[PBEsol] MnCo4InGa2 (Pmmm): K0 = 185 GPa
[PBEsol] SnPbGe3Si3 (Pm), -2% biaxial strain in the (001) plane: softest optical mode frequency at q = 0 (negative if unstable) = 34.75 cm-1
[MACE-MPA-0 (machine-learned potential)] BaZrTe3 (Cmmm) (remark: without LO-TO splitting): maximum zone-center phonon frequency (no LO-TO splitting) = 173 cm-1
[r²SCAN+D3(BJ)-ATM] KZn2BSe3Cl2 (R32): ΔHf = -0.96 eV/atom
[PBEsol] Al3As2Sb (P3m1): reciprocal of the direction-averaged inverse hole effective mass = 0.270 m_e, GH = 33.59 GPa, E_VRH = 85.82 GPa, elastic constant C11 = 113.1 GPa, elastic constant C12 = 43.78 GPa
[PET-OMAD-S (machine-learned potential)] CaAg (Cmcm): ΔHf = -0.31 eV/atom; vs measured: formation enthalpy = -56 kJ/mol (alpha-TlI type, solution calorimetry)
[PET-OMat-S (machine-learned potential)] RbTlBa2Br6 (R3): ΔHf = -1.97 eV/atom
[r2SCAN] Sc2PdCuAl4 (Amm2): ΔHf = -0.67 eV/atom
[r2SCAN] HfNb5Pd2 (Immm), -2% biaxial strain in the (100) plane: calculated energy band gap = 0.00 eV
[BEEF-vdW] ordered Si0.5Ge0.5 (Fmmm) (remark: without LO-TO splitting): maximum zone-center phonon frequency (no LO-TO splitting) = 473 cm-1; vs measured: Si0.5Ge0.5 (diamond-type random alloy, Fd-3m): highest zone-centre phonon = 490 cm⁻¹ (film, 300 K, Raman scattering)
[PBEsol] CuNb2S5O (P1): D(E) averaged from about 0.2 eV below to about 0.2 eV above EF = 0.285 states/eV per atom
[PBEsol] Ba3ZrAl2O9 (P-3m1): K0 = 151 GPa
[OFR2] MoP (Cmcm): volume per atom = 13.9 Å3/atom; vs measured: MoP (P-6m2): volume = 14.35 Å³/atom (diffraction)
[PBEsol] LiMgBi (R-3m): softest optical mode frequency at q = 0 (negative if unstable) = 39.68 cm-1
[HSE06] ordered Sn0.4Ge0.6S0.4Se0.6 (R3m), at 0.5 GPa: volume per atom = 23.8 Å3/atom
[HSE06] TaNbC2 (Pmmn): D(E) averaged from about 0.2 eV below to about 0.2 eV above EF = 0.258 states/eV per atom
[SevenNet-l3i5 (machine-learned potential)] CaMgO2 (P4/nmm): ΔHf = -2.60 eV/atom
[LDA] Ge2SiC (Pmm2), +1.5% biaxial strain in the (001) plane: D(E) averaged from about 0.2 eV below to about 0.2 eV above EF = 0.220 states/eV per atom, ⟨vF⟩ = 8.764 10⁵ m/s
[LDA] MgO4 (P2/m): D(E) averaged from about 0.2 eV below to about 0.2 eV above EF = 0.525 states/eV per atom
[PBEsol] Au2PdSn (I-4m2): product of resistivity and electron mean free path, averaged over directions = 10.60 10⁻¹⁶ Ω m², basal-plane resistivity scaling figure of merit (ρ0λ) = 9.894 10⁻¹⁶ Ω m², (ρλ)_c = 12.37 10⁻¹⁶ Ω m², polycrystalline Poisson's ratio ν (Hill average) = 0.437, polycrystalline longitudinal sound velocity = 3.399 km/s, isotropic aggregate VS = 1.136 km/s
[PET-MAD-S 1.6 (machine-learned potential)] BeZn5S6 (P3m1): volume per atom = 18.8 Å3/atom
[HSE06] HfNi4Au (F-43m): D(E) averaged from about 0.2 eV below to about 0.2 eV above EF = 0.420 states/eV per atom
[r²SCAN+D4] In2Te5 (C2/m) (remark: doubtful: it includes the strain energy of another functional's geometry): ΔHf = -0.31 eV/atom; vs measured: In2Te5 (phase not stated): formation enthalpy = -175.3 kJ/mol (298.15 K)
[PBEsol] α-CuInSe2: elastic constant C44 = 31.97 GPa, Γ-point frequency of the computational cell's topmost phonon branch = 210.6 cm-1, polycrystalline Poisson's ratio ν (Hill average) = 0.341, polycrystalline longitudinal sound velocity = 4.009 km/s, isotropic aggregate VS = 1.971 km/s, elastic-constant Debye temperature TD = 228.1 K; vs measured: Poisson's ratio = 0.35 (polycrystal, 295 K, from pulse-echo speeds of sound), longitudinal speed of sound = 4.143 km/s (polycrystal, 295 K, ultrasonic pulse-echo), transverse speed of sound = 1.982 km/s (polycrystal, 295 K, ultrasonic pulse-echo), Debye temperature = 218 K (chalcopyrite)
[r2SCAN] NiSbO2 (C2221), +2% uniaxial strain along [100]: longest O–X distance (X = first-shell neighbor) = 2.280 Å, avg. transverse strain εT = -0.697 %
[MACE-MPA-0 (machine-learned potential)] ordered GaAs0.4Sb0.6 (R-3m) (remark: without LO-TO splitting): maximum zone-center phonon frequency (no LO-TO splitting) = 129 cm-1
[HSE06+BSE] RbH2SI (Pmma): lowest direct exciton binding energy = 1.480 eV, BSE refractive index at 589 nm = 1.887
[HSE06] wurtzite CdTe (P63mc), +2% biaxial strain in the (11-20) plane: softest optical mode frequency at q = 0 (negative if unstable) = 32.08 cm-1
[PBEsol+DMFT] NbCoSi (F-43m): calculated energy band gap = 0.82 eV
[LDA] SrGeSeO6 (P312) (remark: doubtful): reciprocal of the direction-averaged inverse hole effective mass = 4.837 m_e
[TM] Cd7HgSe8 (P3m1), on the lattice of Cd7HgS8: calculated smallest direct gap = 0.673 eV
[PBEsol] MgCu2GeTe3Se (Cm), on the lattice of MgCu2SiTe3Se: softest optical mode frequency at q = 0 (negative if unstable) = 37.90 cm-1